Computed values

Within MS-B86bl, FeNiCu2 in I-4m2 is found to have a density of electronic states g(E) within roughly 0.2 eV on either side of the Fermi level of 0.707 states/eV per atom, an average electron speed at the Fermi level of 3.066 10⁵ m/s, a DOS spin polarization near E_F of -57.16 % and a largest atomic spin magnetic moment of 3.031 Bohr magnetons.

Within PBEsol, AlHf2 in P63/mmc (on the lattice of Nb2Al) is found to have a phonon-limited in-plane resistivity ρ_ab at 300 K of 42.16 μΩ·cm, a c-axis resistivity due to electron-phonon scattering at 300 K of 24.72 μΩ·cm, a λ_e-ph of 0.623 and an electron mean free path (EMFP) at 300 K of 3.322 nm.

M'-TaYO4 in P2/c (+3% shear strain between [010] and [100]) was studied in HSE06, where its computed smallest direct gap equals 6.121 eV, its energy difference ΔE with respect to the unstrained lattice equals 2.547 meV atom⁻¹ and its stress in shear equals 2.209 GPa. Experimentally, unstrained TaYO4 (C2/c) has an optical gap of 5.0 eV (single crystal, absorption edge from Tauc plots of polarized transmittance).

half-Heusler PtTiGe in F-43m (+3% biaxial strain in the (110) plane) was studied in TPSS, where its energy difference ΔE with respect to the unstrained lattice equals 22.65 meV atom⁻¹ and its average of the two in-plane principal stresses (tension taken as positive) equals 6.703 GPa.

Within r2SCAN, scheelite-type CaMoO4 in I41/a (-0.5% biaxial strain in the (110) plane) (remark: without LO-TO splitting) is found to have a top zone-centre optical mode of 896 cm^-1. As measured, unstrained CaMoO4 (I41/a) has a highest zone-centre phonon of 877 cm⁻¹ (Raman spectroscopy).

Within WC, ZrTa2Mg in P4mm (remark: doubtful) is found to have an average electron speed at the Fermi level of 2.656 10⁵ m/s.

Within r2SCAN, SnMnCu2S4 in I-4 (on the lattice of Cu2MgSnS4) is found to have a magnetic moment of 0.6 μB/atom. As measured, unstrained SnMnCu2S4 (I-42m) has a saturation moment per atom of 0.5875 μB (in a saturating field, 1.4 K, vibrating-sample magnetometry).

Within HISS, Heusler GaMnCo2 (+4.5% uniaxial strain along [111]) (remark: doubtful) is found to have an energy difference ΔE with respect to the unstrained lattice of 15.55 meV atom⁻¹ and a uniaxial stress (+ tensile, − compressive) of 7.738 GPa.

ordered W0.8Mo0.2C in P-6m2 was studied in PET-OMat-S (machine-learned potential), where its ΔE_f equals -0.2 eV per atom.

CdPbSe2 in P-4m2 was studied in vdW-DF-C09, where its lowest optical phonon frequency at Γ (imaginary shown as negative) equals -33.56 cm^-1.

Mo2Si3C5 in R3m (+2% biaxial strain in the (0001) plane, other dimensions held) was studied in PET-OMat-S (machine-learned potential), where its energy difference ΔE with respect to the unstrained lattice equals 12.46 meV atom⁻¹ and its average of the two in-plane principal stresses (tension taken as positive) equals 8.430 GPa.

CuTi4AgPt4 in Pmm2 was studied in MACE-MPA-0 (machine-learned potential), where its Voigt–Reuss–Hill shear modulus equals 55.75 GPa, its Young's modulus (Voigt–Reuss–Hill average) equals 150.7 GPa, its max. Γ phonon freq. (computed cell) equals 240.8 cm^-1, its Poisson's ratio from the Hill-averaged bulk and shear moduli equals 0.352, its polycrystalline longitudinal elastic wave velocity v_l equals 4.474 km/s and its aggregate shear-wave velocity V_S equals 2.138 km/s.

Within mTASK, OsNbAs in F-43m is found to have a computed electronic band gap of 0.7 eV.

TaZrC2 in P-3m1 was studied in HSE06, where its computed electronic band gap equals 0.0 eV.

Within PET-OMat-S (machine-learned potential), IrMn2Ge in P4/mmm is found to have an incompressibility of 141 GPa.

NiCo in Pm-3m was studied in HSE06, where its volume equals 11 Å3/atom.